DFT results

Crystal & Symmetry & System & Functional & Remark & Calculated E_gap [eV] & lab value \\
\hline
Zn2CdPbO4 & P4mm & - & HSE06 & doubtful: the step to a band edge, which was taken from another method's bands, may not hold here & 0.94 & - \\
hexagonal Zn₅Ca & #191 & on the lattice of CaPt5 & PBE & - & 0.00 & - \\
HfTiS2Se2 & - & sheet & r2SCAN & - & 0.39 & - \\
tetragonal MoCrBiAgO₈ & #82 & - & PBE & - & 1.39 & - \\
cubic TiBaO₃ & - & -2.4% uniaxial strain along [110] & GW (G₀W₀@PBE) & - & 2.96 & unstrained TiBaO3 (Pm-3m): band gap = 3.41 eV (thermal gap from high-temperature equilibrium conductivity (above 600 C), conductivity minimum vs PO2) \\
trigonal ordered Si₀.₅Ge₀.₅ & #156 & +3% biaxial strain in the (0001) plane, other dimensions held & PBE & doubtful: the gap is so narrow that the bands may be crossed or inverted & 0.10 & Si0.5Ge0.5 (alloy, amorphous): optical gap = 1.45 eV (film, hydrogenated a-Si,Ge:H, about 50 at.% Ge, glow discharge, Tauc plot) \\
ZnSc2O4 & Fd-3m & - & r2SCAN+D3(BJ) & - & 3.69 & - \\
cubic TiO₂ & #225 & on the lattice of ZrO2 & PBE & - & 0.98 & unstrained TiO2 (anatase, I41/amd): band gap = 3.2 eV (bulk) \\
rhombohedral GaInO₃ & #161 & +1.6% biaxial strain in the (0001) plane & r2SCAN & - & 2.22 & unstrained GaInO3 (β-Ga2O3 type, C2/m): band gap = 3.3 eV (approximate) \\
ScAlN2 & Pmc21 & Pm order with 67% unlike pairs & HSE06 & - & 4.18 & - \\
CSi7 & Amm2 & -1% uniaxial strain along [010] & AM05 & - & 0.00 & - \\
tetragonal ordered CsSn₀.₅Ge₀.₅Cl₃ & #83 & - & PBE & - & 0.58 & - \\
trigonal ZnMgAsF & #156 & at 2 GPa & PBEsol & - & 0.48 & - \\
Ba5P4 & Pnma & -0.8% uniaxial strain along [001] & vdW-DF-cx & - & 0.88 & - \\
orthorhombic ordered Si₀.₅Sn₀.₅ & #51 & -1% uniaxial strain along [010] & PBEsol & - & 0.00 & - \\
Zr3Si5C8 & P-4 & - & HSE06@PBE & - & 1.15 & - \\
tetragonal InBSb₂ & #115 & +3% uniaxial strain along [001], other dimensions held & PBE & - & 0.00 & - \\
rhombohedral ordered Hg₀.₅Zn₀.₅Te & #160 & on the lattice of CdZnTe2 & TASK & - & 1.10 & - \\
hexagonal LiCl & #186 & - & PBE+D3 & - & 6.10 & LiCl (Fm-3m): band gap = 9.4 eV \\
rhombohedral ordered In₀.₅GaAl₀.₅O₃ & #146 & - & LDA (VWN) & - & 2.61 & - \\
Bi-IV & - & +1% biaxial strain in the (001) plane & optB88-vdW & - & 0.00 & Bi (phase not stated): band gap = 0.8 eV (monolayer, planar honeycomb bonded to SiC(0001), topologically nontrivial gap) \\
AsVSe₄ & - & atomically thin sheet, on the lattice of AsNbSe4 & PBEsol & - & 0.00 & - \\
monoclinic ordered NiGe₀.₅Si₀.₅ & #4 & - & PBE+rVV10L & - & 0.00 & - \\
AuCu3 & R-3m & - & PBEsol & - & 0.00 & AuCu3 (phase not stated): band gap = 0 eV (metallic, no gap) \\